Simulation summary

We ran HSE12 on SrMg6Al2 [P4/mmm] and found that its calculated VBM–CBM gap is 0.00 eV. When a sheet of Bi2Se2Te [R3m] (1 layer) is calculated with PBEsol+D3(BJ), the calculated VBM–CBM gap is 0.85 eV. In the lab, bulk Bi2Se2Te (alloy, R-3m) shows a band gap of 0.25 eV (ARPES at 10-80 K).